Be2Si2As3P (space group C2, #5) was studied in r2SCAN+rVV10, where its computed energy band gap equals 1.20 eV.
KBiP2S6 (space group P21, #4) was studied in r²SCAN, where its net magnetic moment μ equals 0.00 μ_B/atom.
Within HSE, HgIn2Te2 (space group P21/m, #11) is found to have a computed energy band gap of 0.00 eV.
Within r2SCAN+rVV10, CuTeSe (space group P213, #198) is found to have a formation energy per atom of -0.08 eV/atom.
Co9S8 (space group Fm-3m, #225) was studied in r²SCAN, where its computed energy band gap equals 0.00 eV. Experimentally, it has a band gap of 0 eV (metallic, no gap).
Within r²SCAN, V2B (space group I4/mcm, #140) is found to have a formation energy per atom of -0.61 eV/atom.
Within r2SCAN+U, the (111) surface of Ca2MnF6 (space group P42/mnm) is found to have a surface formation energy of 0.63 J m-2.
Within r²SCAN, Rh4Pt5 (space group I4/mmm, #139) is found to have a highest magnetic moment on any atom of 0.83 μ_B, a magnetisation μ_0M of 0.43 T, an unsigned degree of spin polarisation at E_F of 28 % and an energy gain of the FM state over the most stable alternative spin configuration of 9 meV per magnetic atom.
FeGa31Sb24As8 (space group Cm, #8) was studied in r2SCAN+rVV10, where its highest magnetic moment on any atom equals 3.38 μ_B, its magnetisation μ_0M equals 0.00 T and its energy gain of the FM state over the most stable alternative spin configuration equals -19 meV per magnetic atom.
Within GGA-PBEsol, Zr2TiN (space group Immm, #71) is found to have a crystallographic density D_x of 6.17 g cm⁻³, an E_compound − E_competing phases of 33 meV/atom and a density of states at the Fermi level of 0.75 per eV per atom.
Within r²SCAN, BaCaAg (space group P21/c, #14) is found to have a computed energy band gap of 0.00 eV.
NaAgO (space group I4/mmm, #139) was studied in HISS, where its computed electronic band gap at the HISS level equals 3.00 eV and its computed HISS minimum direct gap minus fundamental gap equals 0.24 eV.
K3SmCl6 (space group R3) was studied in HSE (remark: 4f levels left out), where its computed minimum direct band gap equals 6.80 eV and its computed band gap including spin-orbit coupling equals 6.72 eV.
TaNiB (space group Cmcm, #63) was studied in r²SCAN, where its incompressibility equals 273 GPa.
Cu2GaGePS3 (space group Cm) was studied in DD-r2SCANH with spin-orbit coupling, where its computed energy band gap equals 1.38 eV.
Pb4Ti3TeO13 (space group R3m, #160) was studied in r2SCANh, where its formation energy per atom equals -2.18 eV/atom.
B2 ScRu (space group Pm-3m) was studied in GGA-PBEsol, where its V/N equals 15.9 Å^3/atom. Experiment gives it a volume of 16.43 Å³/atom (diffraction).
Within r²SCAN, Na2ZnGe2S6 (space group Cc, #9) is found to have a computed energy band gap of 2.76 eV. As measured, it has a band gap of 3.25 eV.
Within HSE, BaLu2Se4 (space group Pnma, #62) is found to have a computed minimum direct band gap of 2.13 eV and a computed band gap including spin-orbit coupling of 2.01 eV.
Li5ScO4 (space group Pbca) (ion: Cu, by: interstitial, directions: 1) was studied in r2SCAN (on a learned potential's structures, which DFT didn't relax again where its forces were small, with any size correction from that potential's own relaxations), where its interstitial Cu migration barrier along the lowest-energy path equals 0.779 eV.
Within r2SCAN+rVV10, Sr5V3O13 (space group P63/m, #176) is found to have a V/N of 15.3 Å^3/atom.
Within r²SCAN, the (100) surface of Tl2GeSe3 (space group P-1) (remark: on (100), C next to Ge, H to Se) is found to have an E_FS(CH4 dissociation, adjacent fragments, r²SCAN) of 1.33 eV.
Within r²SCAN, Sr3Ni2In3 (space group C2/m, #12) is found to have a crystallographic density D_x of 5.54 g cm⁻³, an E_compound − E_competing phases of 41 meV/atom, an atomisation energy per atom of 3.12 eV/atom and a density of states at the Fermi level of 0.48 per eV per atom.
Within HSE06 with spin-orbit coupling where it matters, at 300 K, SrCaB5O9Cl·H2O (space group P1, #1) is found to have a m*_DOS,h (HSE06) of 6.43 m_0.
Within r²SCAN, TaAl3 (space group C2/m) is found to have a net magnetic moment μ of 0.00 μ_B/atom.
Within r²SCAN, Al4CON2 (space group I-42m) is found to have a net magnetic moment μ of 0.00 μ_B/atom.
CaZn11 (210) (space group I41/amd, #141) was studied in the study of adsorption in HSE06+D4 (starting from r2SCAN's structures), where its HSE06-D4 adsorption energy of OH equals -1.10 eV, its E_ads(Cl) from HSE06+D4 equals -1.91 eV and its E_ads(Cl) − E_ads(OH) (HSE06+D4) equals -0.81 eV.
Sc3S4 (space group I4/mmm, #139) was studied in r2SCAN+rVV10, where its V/N equals 19.5 Å^3/atom.
Ca3Ni4Ge4 (107) (space group Immm, #71) (NSP calculation) was studied in r²SCAN, where its vacuum work function equals 3.84 eV.
Within r2SCAN with independent particles and HSE06's gap, where absorption reaches 1 per μm, Ba3Sc4O9 (space group R-3, #148) (gap: HSE06, wavelength: 589, thickness: 500) (remark: by direct transitions alone, 0.31 eV above the indirect gap) is found to have a photon energy at which the absorption coefficient reaches 1 μm⁻¹ of 5.40 eV.
SrNiSi3 (space group I4mm, #107) was studied in r²SCAN, where its V/N equals 17.0 Å^3/atom.
inverse spinel NiFe2O4 (space group Imma, #74) was studied in HSE, where its computed minimum direct band gap equals 2.99 eV.